Calculated properties

Task: estimate the r²SCAN result for the (10-11) facet of MnSn in P6/mmm (thickness t = 4.2 Å).
Answer: largest spin moment on one atom 4.057 μB

Q: What does SOGGA give for the (001) facet of NaCuF3 (sodium copper trifluoride) in Pnma (thickness t = 5.4 Å)?
A: The largest spin moment on one atom is 0.288 μB.

Q: What does HSE06 give for the (10-10) facet of GdPdSb in P63mc (thickness t = 7.9 Å)?
A: The largest spin moment on one atom is 7.108 μB.

Q: What does HSE06 give for the (110) surface of Tl2ReCl2Br4 in C2/m (17.2 Å film) (remark: not the ground state)?
A: The largest spin moment on one atom is 2.104 μB.

Task: estimate the r²SCAN result for the (110) surface of RbCrCl3 in C2/c (12.0 Å film) (remark: not the ground state).
Answer: largest spin moment on one atom 3.586 μB

Task: estimate the r²SCAN result for Co2P2O7 in C2/m.
Answer: largest spin moment on one atom 2.739 μB

Task: estimate the r²SCAN result for the point defect Rh_Be in beta-beryllium oxide (1 out of 16) (remark: doubtful: two programs disagree under PBEsol).
Answer: largest spin moment on one atom 2.156 μB

Q: What does SCAN+rVV10 give for CaNi2P2O8 in R-3?
A: The largest spin moment on one atom is 1.700 μB.

Task: estimate the HSE06 result for a (100) thin film of Cs2MoOF5 (approx. thickness: 10 Å, orientation: {110} (parent cubic basis), substitution: Cl for outermost F).
Answer: largest spin moment on one atom 0.549 μB

Q: What does GGA-PBEsol give for the point defect Fe_Co in Sr3CoPtO6 in R-3c (1 out of 4) (remark: doubtful: the run may have ended in a false, metastable or unconverged electronic or spin state)?
A: The largest spin moment on one atom is 3.658 μB.

Q: What does HSE12s give for Cr2AlInSe6 in Cm?
A: The largest spin moment on one atom is 3.265 μB.

Task: estimate the HSE06 result for the point defect N_O (2-fold site) in NaInGe2O6 pyroxene (1 out of 24) (remark: doubtful: two programs disagree under PBEsol).
Answer: largest spin moment on one atom 0.681 μB

Task: estimate the r²SCAN result for Cu2ZnO4 in I41/amd (remark: not the ground state).
Answer: largest spin moment on one atom 1.029 μB

Q: What does r2SCAN+D3(BJ)-ATM give for the point defect Ir_Ta in B-tantalum pentoxide (1 out of 8) (remark: doubtful: the result may have an error that comes from the set-up or the analysis)?
A: The largest spin moment on one atom is 0.797 μB.

Task: estimate the r²SCAN result for Mn substituting for Rh in CaAgRhH6 in F-43m (1 in 4) (remark: doubtful: differences from other cells or methods may come from unequal k-meshes, smearings or other settings).
Answer: largest spin moment on one atom 1.751 μB

Q: What does PBEsol+SOC give for MnGa2Se4 (manganese gallium selenide) in I-4?
A: The largest spin moment on one atom is 4.220 μB and the largest orbital moment on one atom, in size is 0.015 μB.
As measured, MnGa2Se4 (I-4) has an ordered moment of 4.8 μB (for Mn, neutron powder diffraction at 4.2 and 3 K).

Task: estimate the vdW-DF-C09 result for Cu2MnGeSe4 in Pmn21.
Answer: largest spin moment on one atom 4.488 μB

Q: What does r2SCAN+rVV10 give for the (11-20) facet of KIrF6 (potassium hexafluoroiridate(V)) in R-3m (thickness t = 11.4 Å)?
A: The largest spin moment on one atom is 1.055 μB.

Task: estimate the r2SCAN+rVV10 result for the (010) facet of double perovskite LiLa2ReO6 (thickness t = 5.7 Å).
Answer: largest spin moment on one atom 0.000 μB

Task: estimate the r2SCAN+rVV10 result for a neutral Co-on-Mg antisite in MgCo2BiO6 in R3 (40-atom cell).
Answer: largest spin moment on one atom 2.750 μB

Q: What does r²SCAN give for SrAgCrSe3 in P21/m?
A: The largest spin moment on one atom is 3.108 μB.

Task: estimate the HSEsol result for Y7RuI12 in R-3.
Answer: largest spin moment on one atom 0.078 μB

Q: What does PBEsol+SOC give for the point defect v_Ga^{×} (site 3 of 4) in Ga4Al2N5P in Cm (cell size N_atoms = 36)?
A: The largest spin moment on one atom is 0.333 μB and the largest orbital moment on one atom, in size is 0.000 μB.

Task: estimate the N12 result for CsMnTe2 in P-1.
Answer: largest spin moment on one atom 3.441 μB